Calculated properties

Calculations on orthorhombic calcium magnesium dioxide [Pmmn] with r2SCAN (remark: without LO-TO splitting) yield a maximum zone-center phonon frequency (no LO-TO splitting) of 547 cm⁻¹. With PET-OMAD-S (machine-learned potential), we obtain for tetragonal Cu2MgSiS4 [I-42m] (remark: without LO-TO splitting) a maximum zone-center phonon frequency (no LO-TO splitting) of 501 cm⁻¹. With HISS, we obtain for tetragonal Fr2SnCl4 [I4/mmm] (remark: without LO-TO splitting) a maximum zone-center phonon frequency (no LO-TO splitting) of 188 cm⁻¹. Calculations on TiNbNi2Zn2 [P-3m1] (at 10 GPa) with r2SCAN (remark: without LO-TO splitting) yield a maximum zone-center phonon frequency (no LO-TO splitting) of 344 cm⁻¹. With PET-OMat-S (machine-learned potential), we obtain for rhombohedral Ga4C3 [R-3m] (-1.6% (0001) biaxial strain) (remark: without LO-TO splitting) a maximum zone-center phonon frequency (no LO-TO splitting) of 647 cm⁻¹. Calculations on monoclinic WPtS3Se [Cm] with r²SCAN+rVV10 (remark: without LO-TO splitting) yield a maximum zone-center phonon frequency (no LO-TO splitting) of 400 cm⁻¹. With PBEsol, we obtain for tetragonal ordered Mg0.4Zn0.6S [I-4m2] (lattice parameters set to Mg2Zn3Se5 values) (remark: without LO-TO splitting) a maximum zone-center phonon frequency (no LO-TO splitting) of 353 cm⁻¹. Calculations on monoclinic Zr2CoNi [P21/m] ((001)-plane biaxial strain: +1%, cell clamped out of plane) with MACE-MPA-0 (machine-learned potential) (remark: without LO-TO splitting) yield a maximum zone-center phonon frequency (no LO-TO splitting) of 180 cm⁻¹. With MACE-MPA-0 (machine-learned potential), we obtain for tetragonal Ti3Rh2Ag [P4/mmm] (remark: without LO-TO splitting) a maximum zone-center phonon frequency (no LO-TO splitting) of 258 cm⁻¹. Calculations on tetragonal YAlIn2N4 [P-42m] with HSE06 (remark: without LO-TO splitting) yield a maximum zone-center phonon frequency (no LO-TO splitting) of 655 cm⁻¹. Calculations on monoclinic YNbS4 [P2/c] (lattice parameters set to LaNbS4 values) with PBEsol (remark: without LO-TO splitting) yield a maximum zone-center phonon frequency (no LO-TO splitting) of 392 cm⁻¹. Calculations on trigonal ordered BeCd0.5Zn0.5S2 [P3m1] with PBEsol (remark: without LO-TO splitting) yield a maximum zone-center phonon frequency (no LO-TO splitting) of 604 cm⁻¹. With PET-OMat-S (machine-learned potential), we obtain for tetragonal NbCr7 [I4/mmm] (remark: without LO-TO splitting) a maximum zone-center phonon frequency (no LO-TO splitting) of 318 cm⁻¹. With r²SCAN+D3(BJ), we obtain for hexagonal bismuth selenide bromide [P63mc] (+0.75% (0001) biaxial strain) (remark: without LO-TO splitting) a maximum zone-center phonon frequency (no LO-TO splitting) of 188 cm⁻¹. Experiment gives BiSeBr (Pnma) a highest zone-centre phonon of 180 cm⁻¹ (film, Raman). Calculations on cubic CuZnBi [F-43m] (lattice parameters set to CuSnBi values) with optB88-vdW (remark: without LO-TO splitting) yield a maximum zone-center phonon frequency (no LO-TO splitting) of 84 cm⁻¹. Calculations on NiAs-type scandium monotelluride [P63/mmc] (+2% (11-20) biaxial strain) with MACE-MPA-0 (machine-learned potential) (remark: without LO-TO splitting) yield a maximum zone-center phonon frequency (no LO-TO splitting) of 166 cm⁻¹.